Calculated properties

At the GGA-PBE level, rock-salt AgCl (space group Fm-3m) shows an enthalpy of formation of -0.45 eV atom⁻¹. Experimentally, it has a formation enthalpy of -127.07 kJ/mol (298.15 K).
At the HSE06+D3 level, Cu4YBa2O8 (space group Cmmm) shows an a of 3.831 angstrom, a unit cell dimension b of 27.019 angstrom and a cell length c of 3.813 angstrom. Experiment gives Cu4YBa2O8 (Cmmm) a = 3.869, b = 27.201, c = 3.839 Å (diffraction, on the paper's own axes).
According to GGA-PBE, alpha-GeSe (space group Pnma) has a computed band gap of 0.90 eV. As measured, it has a band gap of 1.0 eV (single crystal, optical absorption).
At the LDA level, green phase CuEr2BaO5 (remark: in its own antiferromagnetic order; 4f moments left out) shows a net spin moment of 0.00 μB/atom.
At the SCAN level, C15 Pt2Ho shows a V/N of 17.9 Å³ per atom. In the lab, Pt2Ho (Fd-3m) shows a volume of 18.23 Å³/atom (diffraction).
At the BLYP level, zinc-blende HgSe (space group F-43m) shows a longitudinal acoustic velocity (vL) of 2.71 km/s, a speed of sound (shear) of 1.37 km/s and a T_Debye of 140 K. As measured, HgSe (F-43m) has a Debye temperature of 151 K (zincblende, from elastic constants, low-temperature limit).
At the revPBE level, rock-salt BaS (space group Fm-3m) shows a V/N of 34.2 Å³ per atom. Experiment gives it a volume of 32.58 Å³/atom (diffraction).
According to HSE, Pt3Ta (space group P21/m) has a V/N of 15.5 Å³ per atom. In the lab, it shows a volume of 15.35 Å³/atom (diffraction).
According to LDA, α-SnSe has a c33 of 50.9 GPa, a c44 of 48.1 GPa and a c66 of 18.9 GPa.
At the GGA-PBE level, orthorhombic Sb2Se3 shows a highest Γ phonon frequency (with NAC) of 221 cm^-1.
According to G0W0 from PBE, ZrBa2S4 (space group I4/mmm) (cell and ions relaxed in r2SCAN+rVV10) has a computed band gap of 1.65 eV.
At the revPBE+D3 level, InGdBa2Te5 (space group Cmc21) shows an enthalpy of formation of -1.31 eV atom⁻¹.